Computed values

DFT (r2SCAN) run on La2TeS2 (P-3m1) finished: formation energy = -2.4 eV per atom
DFT (r2SCAN) run on C49-TiSi2 finished: formation energy = -0.5 eV per atom; vs expt.: TiSi2 (Fddd): formation enthalpy -170 kJ/mol (give or take 0.029, by high-temperature calorimetry)
DFT (r2SCAN) run on AlFe6Ge (P4/mmm) finished: formation energy = -0.1 eV per atom
DFT (r2SCAN) run on Zr4C3O (Cmmm) finished: formation energy = -1.5 eV per atom
DFT (r2SCAN) run on Mg2Pd3Sb (P-3m1) finished: formation energy = -0.7 eV per atom
DFT (r2SCAN) run on Sc5SbTe5 (C2/m) finished: formation energy = -1.4 eV per atom
DFT (r2SCAN) run on Ni2Er5Sb (I4/mcm), NM calculation finished: formation energy = -0.6 eV per atom
r²SCAN+rVV10 run on Al3Pd3Y2Ca (Amm2) finished: formation energy = -0.8 eV per atom